First-principles data

Task: estimate the r2SCAN meta-GGA result for Sc2SbTe in R-3m.
Answer: cell volume per atom 25.6 Å^3/atom

In experiments on TlSbO3 (P6322), the volume is 17.40 Å³/atom (diffraction).
Task: estimate the rev-vdW-DF2 result for TlSbO3 in R-3.
Answer: cell volume per atom 18.1 Å^3/atom

Q: What does r2SCAN meta-GGA give for tetragonal Ta5Ge3 in I4/mcm?
A: The cell volume per atom is 16.5 Å^3/atom.

When RuTe2 (Pa-3) is measured, the volume is 21.75 Å³/atom (diffraction).
Q: What does r2SCAN meta-GGA give for RuTe2 in Pa-3?
A: The cell volume per atom is 22.3 Å^3/atom.

Measurements on Rb2PtC2 (P-3m1) find a volume of 26.08 Å³/atom (diffraction).
Task: estimate the r2SCAN meta-GGA result for trigonal Rb2PtC2 in P-3m1.
Answer: cell volume per atom 26.3 Å^3/atom

Experiment gives KRu4O8 (I4/m) a volume of 11.72 Å³/atom (diffraction).
Q: What does r2SCAN meta-GGA give for hollandite-type KRu4O8?
A: The cell volume per atom is 11.8 Å^3/atom.

Task: estimate the r²SCAN+rVV10 result for rhombohedral Bi3GaSe6 in R3m.
Answer: cell volume per atom 27.1 Å^3/atom

Q: What does HSE06 hybrid DFT give for tetragonal CuHg2InSe4 in I-4?
A: The cell volume per atom is 27.1 Å^3/atom.

Task: estimate the r2SCAN meta-GGA result for hexagonal Ge3As2O9 in P63/m.
Answer: cell volume per atom 15.1 Å^3/atom

Task: estimate the r²SCAN+rVV10 result for CuAlGeSe4 in I-4.
Answer: cell volume per atom 22.9 Å^3/atom

Q: What does r2SCAN meta-GGA give for cubic TiTa3N4 in Pm-3m?
A: The cell volume per atom is 10.4 Å^3/atom.

Task: estimate the r2SCAN meta-GGA result for Ca2Pd2Pb in Immm.
Answer: cell volume per atom 23.5 Å^3/atom

Experiment gives Rb2HgSnTe4 (I-42m) a volume of 35.31 Å³/atom (100 K, diffraction).
Q: What does HSEsol give for tetragonal Rb2HgSnTe4 in I-42m?
A: The cell volume per atom is 35.5 Å^3/atom.

Q: What does r²SCANh give for zinc gallium oxide spinel?
A: The cell volume per atom is 10.2 Å^3/atom.

Task: estimate the r²SCAN+rVV10 result for monoclinic CsBeSbSe3 in P21/c.
Answer: cell volume per atom 30.8 Å^3/atom

Q: What does HSE06+D3 give for orthorhombic Y2Te2Se in Immm?
A: The cell volume per atom is 30.5 Å^3/atom.

Q: What does r2SCAN meta-GGA give for HfTi6Sn4 in P-6m2?
A: The cell volume per atom is 20.3 Å^3/atom.

Task: estimate the r2SCAN meta-GGA result for tetragonal Mg2HgN2 in I4/mmm.
Answer: cell volume per atom 12.9 Å^3/atom

Q: What does r²SCAN+U give for orthorhombic FeIrO4 in Cmmm?
A: The cell volume per atom is 10.6 Å^3/atom.

Task: estimate the r²SCAN+rVV10 result for Mo2Se3S in P3m1.
Answer: cell volume per atom 20.0 Å^3/atom

Task: estimate the r2SCAN meta-GGA result for monoclinic RbV3O8 in P21/m.
Answer: cell volume per atom 13.8 Å^3/atom

Q: What does HSE06 hybrid DFT give for orthorhombic Mg2ZnSe2S in Cmc21?
A: The cell volume per atom is 24.1 Å^3/atom.

Task: estimate the r²SCAN+rVV10 result for HgPb2Sb2 in R-3m.
Answer: cell volume per atom 29.7 Å^3/atom

Task: estimate the HSE06 hybrid DFT result for monoclinic Ag3Te2 in C2/m.
Answer: cell volume per atom 26.4 Å^3/atom